| formula | space group | system | method | result | observed |
|---|---|---|---|---|---|
| o-Zr3N4 | - | - | HSE06 | calculated least direct gap 1.99 eV | Zr3N4 (cubic Th3P4 type, I-43d): band gap 1.6 eV (direct; spectroscopy combined with theory, soft X-ray spectroscopy) |
| orthorhombic BaYCuS3 | Cmcm | - | phonons at Γ and the response to a field (r²SCAN) | static permittivity, as AMSET was given it 14.1; polar phonon's effective energy 30 meV | - |
| monoclinic HgGa4As4Se | Cm | temperature: 300, grain: 20, mass of: Hg, mass: 69.7 | Boltzmann equation in r²SCAN, with Hg's mass set to 69.7 | share of the lattice thermal conductivity that is tunnelling between modes at 300 K by the Boltzmann equation in r2SCAN, with one element's mass changed 2.55 %; share of the heat-carrying phonons' scattering that is by four-phonon collisions at 300 K by the Boltzmann equation in r2SCAN, with one element's mass changed 20.2 %; free path beyond which half of the heat is carried at 300 K by the Boltzmann equation in r2SCAN, with one element's mass changed 55.3 nm; lattice thermal conductivity along a at 300 K by the Boltzmann equation in r2SCAN, with one element's mass changed 5.50 W/(m K); lattice thermal conductivity along b at 300 K by the Boltzmann equation in r2SCAN, with one element's mass changed 6.94 W/(m K); lattice thermal conductivity along c at 300 K by the Boltzmann equation in r2SCAN, with one element's mass changed 5.46 W/(m K) | - |
| Tb3Co2Ge3 | Cmcm | - | r2SCAN | shear modulus 64 GPa; Young's modulus 158 GPa | - |
| rhombohedral W6Mo | R-3 | - | r2SCAN | density 17.92 g/cm³; energy above competing phases 4 meV/atom; cohesive energy 7.63 eV/atom; states at Fermi level 0.40 per eV per atom | - |
| Heusler Co2MnGa | Fm-3m | - | r2SCAN | bulk modulus 194 GPa | - |
| CaThNb2O8 | C2 | - | r2SCAN | shear modulus 53 GPa; Young's modulus 139 GPa | - |
| tetragonal Nb5Ga3(211) | I4/mcm | - | PBEsol | work function 3.80 eV | - |
| BaZnPF | P4/nmm | - | r2SCAN | electronic permittivity by r2SCAN 6.41 | - |
| orthorhombic ZnBeO2 | Pna21 | temperature: 300 | r2SCAN | lattice thermal conductivity along c at 300 K by the Boltzmann equation in r2SCAN 24.02 W/(m K) | - |
| Sc2InS | R-3m | - | r2SCAN | resistivity at 300 K of a square wire 8 nm wide in r2SCAN, with any correction for spin-orbit coupling 40.7 μΩ cm; Drude lifetime of the electrons at 300 K in r2SCAN, with any correction for spin-orbit coupling 12.2 fs; phonon-limited resistivity at 77 K by Ziman's formula 4.70 μΩ cm; plasma energy in r2SCAN, with any correction for spin-orbit coupling 3.77 eV; rise of the phonon-limited resistivity with temperature at 300 K in r2SCAN, with any correction for spin-orbit coupling 0.366 % per K; ratio of the highest to the lowest resistivity by direction in r2SCAN, with any correction for spin-orbit coupling 1.52 | - |
| orthorhombic Zn2AsN3 | Cmc21 | - | DD-RSH-CAM with spin-orbit coupling | calculated excess of the least direct gap over the band gap by DD-RSH-CAM 0.10 eV | - |
| hexagonal NbS | P-6m2 | wavelength: 633, thickness: 10 | PBEsol, for the best-conducting or the mean polarisation | energy of the lowest plasmon for the best-conducting or the mean polarisation 1.81 eV | - |
| cubic ScW2 | Fd-3m | spin-orbit: if heavy | Ziman's formula (on r²SCAN's electron-phonon coupling, with PBEsol's spin-orbit correction) | rise of the phonon-limited resistivity with temperature at 300 K in r2SCAN, with any correction for spin-orbit coupling 0.359 % per K | - |
| LiVSi2O6 clinopyroxene | C2/c | - | r²SCAN+U | shear modulus 73 GPa; Young's modulus 185 GPa | - |
| trigonal Sc2CoCuSn2(0001) | P3m1 | no spin | PBEsol | surface energy 1.27 J/m2 | - |
| cubic MgHg3S4 | P-43m | - | r²SCAN+rVV10 | bulk modulus 61 GPa | - |
| rhombohedral Ni2PdSi4 | R-3m | - | linear response in r²SCAN | electron-phonon coupling λ 0.42 | - |
| EuGe2-type CaSi2(01-11) | - | - | r2SCAN | work function 3.96 eV | - |
| cubic Rb12Na | Im-3 | - | Meep, on r²SCAN | wire-grid extinction ratio at 248 nm -0.3 dB; wire-grid transmittance at 248 nm 78 % | - |
| tetragonal Ga4SnSb2Se | I-42m | - | AMSET without the carriers' screening of phonons (r²SCAN's bands fitted to HSE06's, with spin-orbit coupling) | conductivity with 10¹⁹ holes per cm³ at 600 K by AMSET 132 S/cm; mobility with 10¹⁹ holes per cm³ at 600 K by AMSET 82 cm²/(V s) | - |
| MgCr2O4 | Fd-3m | - | HSE06 | highest vibration at Γ, without the longitudinal shift, in HSE06 693 cm⁻¹; strength of the strongest infrared line in HSE06 2798 km/mol per formula unit; strength per volume of all the infrared lines in HSE06 64.23 km/mol per Å³; share of the strongest infrared line in the strength of all, in HSE06 60 %; frequency of the strongest infrared line in HSE06 474 cm⁻¹ | highest zone-centre phonon 684 cm⁻¹ (single crystal, Raman) |
| Ca3Pb2Ga2SiO12 | I41/acd | - | HSE06 | formation energy -2.18 eV/atom | - |
| AgRuO4 | I41/a | - | r2SCAN | density 5.85 g/cm³; energy above competing phases 15 meV/atom; cohesive energy 4.08 eV/atom; states at Fermi level 0.41 per eV per atom | - |